Al2SiO4F2 (Pnma): theory against experiment

Static dielectric constant. Measurements give 6.42 (topaz, 298 K, at 100 kHz, mineral sample before irradiation). Calculations give 6.51 with r2SCAN.

Young's modulus. In the lab it is 300 GPa (topaz). Calculations give 282 GPa with r2SCAN and 278 GPa with HSE06.

Density. Experiment gives 3.56 g/cm³ (topaz, F end member) and 3.563 g/cm³ (topaz, orthorhombic, 299 K). Calculations give 3.55 g/cm³ with HSE06 and 3.56 g/cm³ with r2SCAN.

Lattice thermal conductivity at 300 K. Experiment gives 23.4 W/(m K) (thermal conductivity, topaz, 273 K, natural mineral). Calculations give 25 W/(m K) with r2SCAN and 24.94 W/(m K) with Boltzmann equation in r²SCAN.

Volume. In the lab it is 9.55 Å³/atom (293 K, diffraction) and 9.60 Å³/atom (diffraction). Calculations give 9.54 Å³/atom with r2SCAN and 9.57 Å³/atom with HSE06.

Bulk modulus. Measurements give 170.1 GPa (topaz, single crystal, 293 K, Reuss value from single-crystal elastic constants). Calculations give 165 GPa with r2SCAN and 163 GPa with HSE06.

Longitudinal speed of sound. Experiment gives 9.55 km/s (topaz) and 8.9 km/s (topaz, mean value for mineral). Calculations give 9.47 km/s with r2SCAN.

Transverse speed of sound. In the lab it is 5.3 km/s (topaz). Calculations give 5.71 km/s with r2SCAN.

Formation energy. In the lab it is -3084 kJ/mol, or -3.552 eV/atom (formation enthalpy, topaz, powder, 298.15 K, oxide-melt solution calorimetry with ancillary data). Calculations give -3.281 eV/atom with HSE06 and -3.428 eV/atom with r2SCAN.